Q: What does GGA-PBEsol give for K2HgSiS4 (I-42m) (remark: without LO-TO splitting)?
A: The highest phonon wavenumber at q = 0 (without LO–TO splitting) is 517 1/cm.

Task: estimate the HSE06+D3(BJ) result for InSnTe3 (P-31m) (remark: without LO-TO splitting).
Answer: highest phonon wavenumber at q = 0 (without LO–TO splitting) 217 1/cm

Q: What does GGA-PBEsol give for CaBiO₃ (R3) (at 15 gigapascals) (remark: without LO-TO splitting)?
A: The highest phonon wavenumber at q = 0 (without LO–TO splitting) is 660 1/cm.

Task: estimate the SevenNet-0 (machine-learned potential) result for WPt₂ (Immm) (remark: without LO-TO splitting).
Answer: highest phonon wavenumber at q = 0 (without LO–TO splitting) 138 1/cm

Task: estimate the GGA-PBEsol result for BaCaNi (P2₁/m) (-2% [100] uniaxial strain) (remark: without LO-TO splitting).
Answer: highest phonon wavenumber at q = 0 (without LO–TO splitting) 184 1/cm

Q: What does vdW-DF3-opt1 give for zinc-blende GaAs (F-43m) (remark: without LO-TO splitting)?
A: The highest phonon wavenumber at q = 0 (without LO–TO splitting) is 262 1/cm.
As measured, it has a highest zone-centre phonon of 267.5 cm⁻¹ (zone-centre TO phonon).

Q: What does HSE give for CaCu₂Sn₂ (C2/m) (-1.5% [001] uniaxial strain) (remark: without LO-TO splitting)?
A: The highest phonon wavenumber at q = 0 (without LO–TO splitting) is 221 1/cm.

Q: What does r²SCAN give for RuCuAl₄ (P4/mcc) (remark: doubtful; without LO-TO splitting)?
A: The highest phonon wavenumber at q = 0 (without LO–TO splitting) is 412 1/cm.

Q: What does r²SCAN give for Mn₅Fe (P-62m) (sheared by +2.25% between the [11-20] and [1-100] axes) (remark: without LO-TO splitting)?
A: The highest phonon wavenumber at q = 0 (without LO–TO splitting) is 293 1/cm.

Task: estimate the GGA-PBEsol result for BaCaLa2Ir (P4/mmm) (remark: without LO-TO splitting).
Answer: highest phonon wavenumber at q = 0 (without LO–TO splitting) 196 1/cm

Task: estimate the PET-OMAD-S (machine-learned potential) result for ZrOTe (P4/nmm) (remark: without LO-TO splitting).
Answer: highest phonon wavenumber at q = 0 (without LO–TO splitting) 531 1/cm

Task: estimate the GGA-PBEsol result for ordered Mg₀.₂Cd₀.₈S₀.₄Se₀.₆ (Imm2) (biaxial ε_∥ = -3%, (001) plane) (remark: without LO-TO splitting).
Answer: highest phonon wavenumber at q = 0 (without LO–TO splitting) 345 1/cm

Q: What does GGA-PBEsol give for Cs₂PbF₆ (P-3m1) (at 1.5 gigapascals) (remark: without LO-TO splitting)?
A: The highest phonon wavenumber at q = 0 (without LO–TO splitting) is 492 1/cm.

Q: What does r2SCAN+D3(BJ) give for hexagonal beta-CuCNS (remark: without LO-TO splitting)?
A: The highest phonon wavenumber at q = 0 (without LO–TO splitting) is 2213 1/cm.
Experiment gives CuCNS (3-layer polytype, R3m) a highest zone-centre phonon of 2173 cm⁻¹ (powder, Raman).

Task: estimate the PET-MAD-S 1.6 (machine-learned potential) result for In₄NP₂As (Pm) (remark: without LO-TO splitting).
Answer: highest phonon wavenumber at q = 0 (without LO–TO splitting) 478 1/cm

Q: What does SevenNet-0 (machine-learned potential) give for ordered Mg₀.₇₅Hg₀.₂₅S₀.₇₅Te₀.₂₅ (Pmm2) (remark: without LO-TO splitting)?
A: The highest phonon wavenumber at q = 0 (without LO–TO splitting) is 326 1/cm.

Q: What does GGA-PBEsol give for half-Heusler TiNiGe (F-43m) (remark: without LO-TO splitting)?
A: The highest phonon wavenumber at q = 0 (without LO–TO splitting) is 289 1/cm.

Q: What does MACE-MPA-0 (machine-learned potential) give for MnNi2CuN (P4/mmm) (remark: not the ground state; without LO-TO splitting)?
A: The highest phonon wavenumber at q = 0 (without LO–TO splitting) is 577 1/cm.

Task: estimate the r²SCAN result for ordered In₀.₂₅Ga₀.₂₅Al₀.₅P (P-42m) (uniaxial [001] strain of +2.4%, laterally clamped) (remark: without LO-TO splitting).
Answer: highest phonon wavenumber at q = 0 (without LO–TO splitting) 410 1/cm

Task: estimate the HSE result for HfMo (Fd-3m) (remark: without LO-TO splitting).
Answer: highest phonon wavenumber at q = 0 (without LO–TO splitting) 182 1/cm

Task: estimate the HSE result for MoNiGa (I4mm) (on the lattice of TaNiGa) (remark: without LO-TO splitting).
Answer: highest phonon wavenumber at q = 0 (without LO–TO splitting) 221 1/cm

Q: What does GGA-PBEsol give for Ga₂AlAs₃ (I-4m2) (biaxial ε_∥ = -1%, (001) plane) (remark: without LO-TO splitting)?
A: The highest phonon wavenumber at q = 0 (without LO–TO splitting) is 379 1/cm.

Q: What does GGA-PBEsol give for Sc₂AlN₃ (Immm) (-0.5% [001] uniaxial strain) (remark: without LO-TO splitting)?
A: The highest phonon wavenumber at q = 0 (without LO–TO splitting) is 628 1/cm.

Q: What does GGA-PBEsol give for ordered CaS₀.₂Se₀.₈ (Immm) (remark: without LO-TO splitting)?
A: The highest phonon wavenumber at q = 0 (without LO–TO splitting) is 265 1/cm.

Q: What does HSE give for Co₃TlAl₂ (P4/mmm) (remark: without LO-TO splitting)?
A: The highest phonon wavenumber at q = 0 (without LO–TO splitting) is 417 1/cm.

Q: What does GGA-PBEsol give for ordered ZnS₀.₂Se₀.₈ (R3m) (biaxial ε_∥ = -1.2%, (11-20) plane) (remark: without LO-TO splitting)?
A: The highest phonon wavenumber at q = 0 (without LO–TO splitting) is 322 1/cm.

Task: estimate the GGA-PBEsol result for BaLaIr₂Ge₂ (P4mm) (remark: without LO-TO splitting).
Answer: highest phonon wavenumber at q = 0 (without LO–TO splitting) 228 1/cm

Q: What does rVV10 give for AsF₃ (Pna2₁) (at 4.5 gigapascals) (remark: without LO-TO splitting)?
A: The highest phonon wavenumber at q = 0 (without LO–TO splitting) is 642 1/cm.

Task: estimate the HSE result for Hf₂ZrRh (P4/mmm) (-1.6% [110] uniaxial strain) (remark: without LO-TO splitting).
Answer: highest phonon wavenumber at q = 0 (without LO–TO splitting) 184 1/cm

Task: estimate the r²SCAN result for Li2MgZnSb2 (P-4m2) (remark: without LO-TO splitting).
Answer: highest phonon wavenumber at q = 0 (without LO–TO splitting) 355 1/cm

Task: estimate the GGA-PBEsol result for NbRh (P2/m) (at 3 gigapascals) (remark: without LO-TO splitting).
Answer: highest phonon wavenumber at q = 0 (without LO–TO splitting) 221 1/cm

Q: What does GGA-PBEsol give for CdZn3Se3Te (P3m1) (+0.75% uniaxial strain along [11-20]) (remark: without LO-TO splitting)?
A: The highest phonon wavenumber at q = 0 (without LO–TO splitting) is 222 1/cm.